* cubic Laves phase HfMo$_2$: optB88-vdW volume 18.0 Å^3/atom [measured: volume = 17.93 Å³/atom (diffraction)]